Computed values

1. BiSb3S3Te3, nanosheet: PBE a-axis length 4.150 Å, cell parameter along the b axis 7.184 Å, height difference Δz between the highest and lowest atoms 7.182 Å
2. NaAsF6 (space group R-3), Li substituting for Na (Li(Na)), 1 in 4: PBEsol a-axis length 5.310 Å, lattice parameter c 14.00 Å, average distance from the dopant site to its 6 nearest neighbors 2.162 Å, change in average atomic volume -4.288 %
3. FeB-type HfSi (space group Pnma): r2SCAN a-axis length 6.862 Å, cell parameter along the b axis 3.770 Å, lattice parameter c 5.221 Å; vs experiment: a = 6.889, b = 3.772, c = 5.223 Å (diffraction, on the paper's own axes)
4. Sn3S2Se4 (space group Cm): PBE+D3(BJ) a-axis length 13.56 Å, cell parameter along the b axis 3.777 Å, lattice parameter c 8.844 Å
5. Ga2AlP2As (space group Imm2): PBEsol a-axis length 3.903 Å, cell parameter along the b axis 3.904 Å, lattice parameter c 16.56 Å
6. ordered In0.75Ga0.25P (space group Cm): r2SCAN a-axis length 15.18 Å, cell parameter along the b axis 4.083 Å, lattice parameter c 7.081 Å
7. IrAgCuAl9 (space group P4mm): PBEsol a-axis length 3.928 Å, lattice parameter c 11.75 Å
8. W2NbS4Se2 (space group Cm): PBE+D3(BJ) a-axis length 12.27 Å, cell parameter along the b axis 3.256 Å, lattice parameter c 9.605 Å, angle β between the conventional lattice vectors a and c 119.6 °
9. Na3LiI4 (space group P-43m), Cd substituting for Li, 1 in 4: PBEsol a-axis length 6.926 Å, average distance from the dopant site to its 4 nearest neighbors 3.100 Å, change in average atomic volume 2.216 %
10. Al4P3As (space group R3m): PBE a-axis length 3.933 Å, lattice parameter c 38.52 Å
11. WGeSi (space group I4mm): PBE a-axis length 3.287 Å, lattice parameter c 8.082 Å
12. ordered Si0.5Ge0.25Sn0.25 (space group R3m), As substituting for Sn (As(Sn)), 1 in 7: PBEsol a-axis length 4.043 Å, lattice parameter c 19.96 Å, average distance from the dopant site to its 4 nearest neighbors 2.457 Å, change in average atomic volume -1.751 %
13. HfZr2SiO8 (space group I-4): PBE a-axis length 4.983 Å, lattice parameter c 10.52 Å
14. TiSb2 (space group I4/mcm), Ge substituting for Sb (Ge(Sb)), 1 in 16: PBEsol a-axis length 6.628 Å, lattice parameter c 5.657 Å, average distance from the dopant site to its 5 nearest neighbors 2.841 Å, change in average atomic volume -1.286 %
15. In4PAs2Sb (space group R3m), Si substituting for Sb, 1 in 4: r2SCAN a-axis length 4.321 Å, lattice parameter c 42.83 Å, average distance from the dopant site to its 4 nearest neighbors 2.574 Å, change in average atomic volume -1.922 %
16. BaAl2P2 (space group P6_3/mmc), As substituting for P (As(P)), 1 in 12: PBE a-axis length 3.985 Å, lattice parameter c 17.92 Å, average distance from the dopant site to its 3 nearest neighbors 2.561 Å, change in average atomic volume 0.775 %
17. Re3S4Cl (space group P-1): PBE+D3(BJ) a-axis length 6.336 Å, cell parameter along the b axis 6.388 Å, lattice parameter c 8.574 Å, calculated density 7.491 g/cm^3, ⟨dNN⟩ 2.378 Å, avg. interlayer spacing 7.928 Å
18. GaAlN2 (space group Pmn21), C substituting for N (next to 1 Al and 3 Ga), 1 in 16: PBEsol a-axis length 3.146 Å, cell parameter along the b axis 5.465 Å, lattice parameter c 5.121 Å, average distance from the dopant site to its 4 nearest neighbors 1.954 Å, change in average atomic volume 0.884 %
19. fcc Ni: PBEsol a-axis length 3.463 Å, calculated density 9.389 g/cm^3, ⟨dNN⟩ 2.449 Å, average nearest-neighbor distance around Ni (CN = 12) 2.449 Å; vs experiment: a = 3.52 Å, density = 8.9 g/cm³ (fibre)
20. ordered In0.5Al0.5P (space group P-4m2), Sn substituting for Al (Sn(Al)), 1 in 8: PBEsol a-axis length 4.036 Å, lattice parameter c 5.700 Å, average distance from the dopant site to its 4 nearest neighbors 2.592 Å, change in average atomic volume 2.021 %
21. CoWP (space group Pnma), Re substituting for W (Re(W)), 1 in 8: r2SCAN a-axis length 5.739 Å, cell parameter along the b axis 3.737 Å, lattice parameter c 6.675 Å, average distance from the dopant site to its 15 nearest neighbors 2.741 Å, change in average atomic volume -0.266 %
22. ordered In0.5Ga0.5S (space group P-6m2), Br substituting for S (Br(S)) (next to 3 In), 6.25% Br: PBE+D3(BJ) a-axis length 3.718 Å, lattice parameter c 16.33 Å, average distance from the dopant site to its 3 nearest neighbors 2.855 Å, change in average atomic volume 2.287 %
23. Li2AuCd (space group Fm-3m), Ga substituting for Cd (Ga(Cd)), 1 in 8: r2SCAN a-axis length 6.294 Å, average distance from the dopant site to its 8 nearest neighbors 2.664 Å, change in average atomic volume -0.790 %
24. WMoS3Se (space group P3m1), Nb substituting for W (Nb(W)), 1 in 4: r2SCAN+D3(BJ) a-axis length 3.227 Å, lattice parameter c 12.37 Å, average distance from the dopant site to its 6 nearest neighbors 2.446 Å, change in average atomic volume 0.363 %